Simulation summary

θ-alumina in C2/m, +2.25% shear strain between [001] and [010] by revTPSS → calculated minimum direct energy gap 4.759 eV [lab value: unstrained Al2O3 (α, R-3c): band gap = 8.8 eV (direct)]
lutetium tantalate (LuTaO4) in I-4m2 by GGA-PBEsol → calculated minimum direct energy gap 2.866 eV
Nb4AlC3 in P6_3/mmc, -1.5% biaxial strain in the (11-20) plane by GGA-PBE → density of states within about 0.4 eV of the Fermi energy 0.295 states/eV per atom, elastic strain energy 8.434 meV atom⁻¹, ⟨σ_∥⟩ (tension positive) -6.879 GPa
gamma-titanium aluminide by GGA-PBE → volume 16 Å3/atom
AgBi2Au in Cmmm, on the lattice of AgIn2Au by GGA-PBE → calculated energy band gap 0.0 eV
rock-salt PbSe in Fm-3m by rev-vdW-DF2 → unit cell dimension a 6.169 Å, volumetric mass density 8.095 g/cc, average nearest-neighbour interatomic distance 3.085 Å [lab value: a = 6.13 Å (powder X-ray diffraction), density = 8.08 g/cm³ (clausthalite, given as specific gravity, natural mineral)]
GeSn7 in P-43m, +1.6% uniaxial strain along [110], other dimensions held by PET-OMat-S (machine-learned potential) → elastic strain energy 1.723 meV atom⁻¹, uniaxial normal stress (compression negative) 0.997 GPa
zinc-blende CdS in F-43m, -1.5% biaxial strain in the (110) plane by B3PW91 → calculated energy band gap 2.3 eV [lab value: unstrained CdS (cubic, F-43m): band gap = 2.5 eV (direct)]